CaPt2Au4 (I4/mmm), -2.4% uniaxial strain along [110] by DFT-HSE06 -> atomic volume 18 Å3/atom
tetragonal ordered GaP0.4As0.2Sb0.4 (#119) by DFT-r2SCAN -> atomic volume 24 Å3/atom
orthorhombic FrKMnF5 (#47) by DFT-HSE06 -> atomic volume 20 Å3/atom
tetragonal MnRu4Sn3 (#139) by DFT-r2SCAN -> atomic volume 16 Å3/atom
orthorhombic ordered Cu2Cd0.5Hg0.5Br4 (#38) by DFT-PBEsol -> atomic volume 26 Å3/atom
BaCaPb (Pnma), at 1 GPa by DFT-r2SCAN -> atomic volume 38 Å3/atom
2H-CuAlO2 (P63/mmc) by rigid-ion Morse (force field) -> atomic volume 10 Å3/atom; vs observed: volume = 9.99 Å³/atom (diffraction)
tetragonal Ni4PdAl3 (#123) by DFT-r2SCAN -> atomic volume 12 Å3/atom
Ni5CuGe2 (R-3m) by PET-OMat-S (machine-learned potential) -> atomic volume 12 Å3/atom
triclinic C6H2B2Cl2O4 (#2), at 2 gigapascals by r²SCAN+D3(BJ) -> atomic volume 11 Å3/atom; vs observed: C6H2B2Cl2O4 (P-1) at ambient pressure: volume = 13.04 Å³/atom (100 K, diffraction)
cubic LiPt2 (#227) by SevenNet-0 (machine-learned potential) -> atomic volume 17 Å3/atom; vs observed: volume = 18.29 Å³/atom (diffraction)
trigonal MnSe (#164), under biaxial strain of +2% in the (0001) plane by rev-vdW-DF2 (remark: doubtful: it relaxed to a cell whose proportions differ from the given one's by over 8%) -> atomic volume 23 Å3/atom; vs observed: unstrained MnSe (P63mc): volume = 24.70 Å³/atom (diffraction)